Simulation summary

Q: What does PBE give for a (100)-oriented ZrCs2PAs surface (space group No. 71) (5.2 Å film)?
A: The electron work function is 2.8 eV.

Q: What does PBEsol give for a (100)-oriented Al2GaP2N surface (space group No. 44) (9.0 Å film)?
A: The surface energy per unit area is 0.9 J/m2.

Task: estimate the PBEsol result for the (11-20) surface of TlBiSeTe (space group R3m) (4.4 Å film).
Answer: calculated E_g^dir 1.284 eV

Task: estimate the PBEsol result for Al3BAs4 (space group No. 215).
Answer: ρ_calc 3.981 g/cm³, average distance from each atom to its closest neighbor 2.262 Å, unit cell dimension a 5.466 Å, mean B–neighbor distance (4 nearest neighbors) 2.150 Å and mean Al–neighbor distance (4 nearest neighbors) 2.447 Å

Q: What does WC give for Re substituting for Nb in sulvanite Cu3NbSe4 (space group P-43m) (1 in 4)?
A: The total magnetization of the cell is 2 Bohr magnetons and the maximum site-projected spin moment is 1.022 Bohr magnetons.

Task: estimate the PBE result for a two-dimensional crystal of VSSe (remark: doubtful).
Answer: electron work function 5.5 eV

Task: estimate the HSE06@PBE result for an As dopant on a S site (site 4 of 4) in SrB4S7 (space group No. 31) (3.57% As).
Answer: calculated ε(lowest unoccupied) − ε(highest occupied) 1.470 eV, total magnetization of the cell 1 Bohr magnetons and maximum site-projected spin moment 0.282 Bohr magnetons

Task: estimate the SevenNet-l3i5 (machine-learned potential) result for a neutral vacancy on the Si sublattice in ordered Ge0.5Si0.5O2 (space group No. 20) (24-atom cell, from the pure elements).
Answer: formation energy 14.8 eV

Task: estimate the PBE result for a neutral Ta vacancy (site 1 of 2) in MgHfTa2O8 (space group C2) (24-atom cell) (remark: doubtful).
Answer: maximum site-projected spin moment 0.938 Bohr magnetons

Q: What does PBEsol give for a (10-10)-oriented MoVN2 surface (space group No. 164) (9.6 Å film)?
A: The average distance from each atom to its closest neighbor is 2.022 Å, the extent of the slab's atomic coordinates along the surface normal is 8.453 Å and the minimum nearest-neighbour distance is 1.935 Å.

Q: What does PET-OMat-S (machine-learned potential) give for a (11-20)-oriented CdPb3S4 surface (space group No. 166) (8.2 Å film)?
A: The surface energy per unit area is 0.2 J/m2.

Task: estimate the PW91 result for a two-dimensional crystal of HgPbTe2 (space group No. 160) (1 layer).
Answer: m_h* (harmonic average over directions) 0.104 mₑ

Q: What does PBE give for a neutral vacancy on the Rb sublattice (site 1 of 2) in hexagonal MgRbF3 (30-atom cell, from the pure elements) (remark: doubtful: it includes the strain energy of another functional's geometry)?
A: The formation energy is 6.2 eV.

Q: What does PBEsol give for T2-Al2MgC2?
A: The unit cell dimension a is 3.376 Å and the unit cell dimension c is 5.770 Å.
As measured, it has a = 3.377, c = 5.817 Å (298 K, diffraction).

Q: What does r2SCAN give for a (010)-oriented AlGaInAs3 surface (space group No. 44) (4.1 Å film)?
A: The surface energy per unit area is 0.6 J/m2.

Task: estimate the HSE06@PBE result for a (11-20)-oriented ordered Mg0.5Zn0.5Te surface (space group No. 156) (6.6 Å film).
Answer: calculated bandgap energy 3.0 eV